First-principles data

- trigonal ordered Ga0.75Al0.25Te0.125Se0.875 in P3m1, No. 156: PBEsol+D3(BJ) (remark: doubtful: it includes the strain energy of another functional's geometry) energy of formation -0.49 eV/atom
- body-centered cubic W: LDA volume 15.5 Å³/atom; vs measured: volume 15.85 Å³/atom (diffraction)
- trigonal Sn5Li13 in P-3m1, No. 164, +0.8% uniaxial strain along [1-100]: PET-OMAD-S (machine-learned potential) volume 17.5 Å³/atom; vs measured: unstrained Sn5Li13 (P-3m1): volume 18.20 Å³/atom (diffraction)
- TiVO4 in Pc, -1.5% biaxial strain in the (010) plane: PW91 net moment 0.17 μB/atom
- rhombohedral ScAuSbCl in R3m, No. 160, at 1.5 GPa: PBE calculated smallest direct gap 0.441 eV
- Li2TaNbO6 in R3, +3.6% uniaxial strain along [0001], other dimensions held: HSE06@PBE calculated band gap 5.38 eV
- orthorhombic NbTiSi4 in F222, No. 22, -2.25% biaxial strain in the (001) plane, other dimensions held: PBEsol calculated band gap 0.00 eV
- tetragonal Co2Fe in I4/mmm, No. 139: PBEsol volume 10.7 Å³/atom
- orthorhombic Sb2AlFeO6 in Pmm2, No. 25, on the lattice of Sb2RuFeO6: PBEsol calculated band gap 0.43 eV
- FeZnO2 in C2/m: r2SCAN (remark: not the ground state) largest spin moment on one atom 3.614 μB
- Fe2PtNi in Pmm2, -1.5% biaxial strain in the (010) plane: PBEsol net moment 1.53 μB/atom
- monoclinic ordered W0.5Mo0.5S0.75Se1.25 in Pm, No. 6: MACE-MPA-0+D3(BJ) (machine-learned potential) volume 19.6 Å³/atom
- trigonal SnCs2F6 in P-3m1, No. 164: SevenNet-0 (machine-learned potential) volume 20.8 Å³/atom
- Ca2ZrSnO6 in Fm-3m: rSCAN volume 13.4 Å³/atom
- rhombohedral Pb2F3Cl in R3m, No. 160: SevenNet-0 (machine-learned potential) volume 21.7 Å³/atom
- orthorhombic Ag3Ni in Cmmm, No. 65: PET-OMat-S (machine-learned potential) shear modulus (Hill average) 32.96 GPa, Young's modulus (Hill average) 89.76 GPa, Poisson's ratio (Hill average) 0.361, longitudinal speed of sound in a polycrystal 3.912 km/s, transverse speed of sound in a polycrystal 1.822 km/s, elastic Debye temperature 242.5 K
- tetragonal CdBaAsF in P4/nmm, No. 129: PBE hole mass (harmonic mean over directions) 0.372 m_e
- monoclinic PbSi2Ge3 in Cm, No. 8: PBE mean distance from the Pb site to its 4 nearest neighbours 2.698 Å
- MoS3, 2D sheet: GLLB-SC mean electron mass 1.02 m_e
- Ga7AlN2As6 in R3: PET-OMAD-S (machine-learned potential) bulk modulus 76 GPa
- Ni2ZnGe in Fm-3m: r2SCAN density of states within about 0.2 eV of the Fermi level 0.442 states/eV per atom, mean Fermi velocity 6.861 10⁵ m/s
- 8H-ZnS in P63mc, No. 186, -0.5% biaxial strain in the (10-10) plane: PBE lattice constant c 25.01 Å, density 4.044 g/cm³, mean distance to the nearest neighbour 2.349 Å, shortest distance from S to its first shell of neighbours 2.348 Å, longest distance from S to its first shell of neighbours 2.355 Å, strain normal to the (10-10) plane 0.395 %; vs measured: unstrained ZnS (8H, P63mc): a = 3.82, c = 24.96 Å; unstrained ZnS (phase not stated): density 4.08 g/cm³ (CVD material)
- ScTaO4 in I41md: LAK calculated smallest direct gap 4.151 eV
- cubic NiSb3 in Im-3, No. 204, -1.5% biaxial strain in the (110) plane: MACE-MPA-0 (machine-learned potential) energy relative to the unstrained cell 4.846 meV/atom, mean in-plane stress, positive in tension -2.142 GPa